Computed values

Within PET-MAD-S 1.6 (machine-learned potential), PbCaTi2O6 in P4/mmm is found to have a volume of 12 Å³ per atom.

TaNbC2 in R-3m ((0001) plane strained biaxially by +3%) was studied in PBE, where its volume equals 12 Å³ per atom.

Within PET-OMAD-S (machine-learned potential), Mo2GaC MAX phase is found to have a volume of 13 Å³ per atom.

Within PBEsol+U, BaSrHfTiO6 in F-43m is found to have a volume of 13 Å³ per atom.

Fe3Co4 in R-3m (uniaxially strained by +0.8% along [11-20]) was studied in MEAM (force field), where its volume equals 12 Å³ per atom.

Within MACE-MPA-0 (machine-learned potential), Hf3VO8 in Pmm2 is found to have a volume of 11 Å³ per atom.

Within PBE, La3ScO6 in R-3 is found to have a volume of 17 Å³ per atom.

stishovite (SiO2) in P42/mnm was studied in PBE, where its volume equals 8 Å³ per atom. Experiment gives it a volume of 7.77 Å³/atom (diffraction).

LiGaAsCl in I2_12_12_1 ((010) plane strained biaxially by -1%) was studied in RPBE, where its volume equals 25 Å³ per atom.

Within PET-OMAD-S (machine-learned potential), MgZnSi2O6 in R3 is found to have a volume of 9 Å³ per atom.

Within PBEsol, Y2Ti2O5S2 in I4/mmm (under 12 GPa pressure) is found to have a volume of 14 Å³ per atom.

LaOs3Si2 in P6/mmm was studied in SevenNet-l3i5 (machine-learned potential), where its volume equals 17 Å³ per atom.

Within rev-vdW-DF2, PbHfCSe in P3m1 is found to have a volume of 23 Å³ per atom.

CuInBi in I4mm was studied in LDA, where its volume equals 22 Å³ per atom.

Pd in I4/mmm was studied in GFN1-xTB (tight binding), where its volume equals 16 Å³ per atom. In the lab, Pd (Fm-3m) shows a volume of 14.75 Å³/atom (diffraction).

Within PBEsol, IrPdSi2 in P2_1/m is found to have a volume of 14 Å³ per atom.

Sc2In2Al3N7 in R3m ((0001) plane strained biaxially by +1.5%) was studied in PBEsol, where its volume equals 11 Å³ per atom.

Ta2O5 in I4/mmm (at 10 GPa) was studied in PET-OMAD-S+D3(BJ) (machine-learned potential), where its volume equals 17 Å³ per atom. As measured, Ta2O5 (Pmmm) at ambient pressure has a volume of 12.73 Å³/atom (diffraction).

Within LDA, Ni3Ag2CuSn2 in Pmm2 ((001) plane strained biaxially by +2%) is found to have a volume of 14 Å³ per atom.

Within PBE, Li2GeO3 in Cmc2_1 is found to have a volume of 11 Å³ per atom. Measurements on it find a volume of 10.66 Å³/atom (diffraction).

Within PBE, WMo2Si6 in C222 ((010) plane strained biaxially by -0.75%) is found to have a volume of 13 Å³ per atom.

Sr2InVS6 in Pmm2 was studied in PET-OMat-S (machine-learned potential), where its volume equals 25 Å³ per atom.

CdZnO2 in Cm was studied in PBEsol, where its volume equals 14 Å³ per atom.

Within PBEsol, AgCu2Sn in P-6m2 ((0001) plane strained biaxially by +1.6%) is found to have a volume of 18 Å³ per atom.

Within PBE, Sn3HfF10 in Pmmm (under 12 GPa pressure) is found to have a volume of 12 Å³ per atom.

Suzuki phase Li6MgF8 was studied in PBEsol, where its volume equals 9 Å³ per atom.

Within vdW-DF2, Rh2CdSn in Fm-3m (at 5 GPa) is found to have a volume of 18 Å³ per atom.

InAl2As3 in P3m1 was studied in PBE, where its volume equals 26 Å³ per atom.

Within PET-OMAD-S (machine-learned potential), MgHfTa2 in Pmm2 (at 8 GPa) is found to have a volume of 18 Å³ per atom.

Within PET-OMat-S (machine-learned potential), corundum-type Mg4Ta2O9 ((11-20) plane strained biaxially by +1.5%) is found to have a volume of 11 Å³ per atom. In the lab, unstrained Mg4Ta2O9 (P-3c1) shows a volume of 10.82 Å³/atom (diffraction).

BaSrZr2O6 in Fm-3m (at 8 GPa) was studied in PET-OMAD-S (machine-learned potential), where its volume equals 14 Å³ per atom.

Within MACE-MPA-0 (machine-learned potential), Pb2InAsO6 in P4/mmm is found to have a volume of 14 Å³ per atom.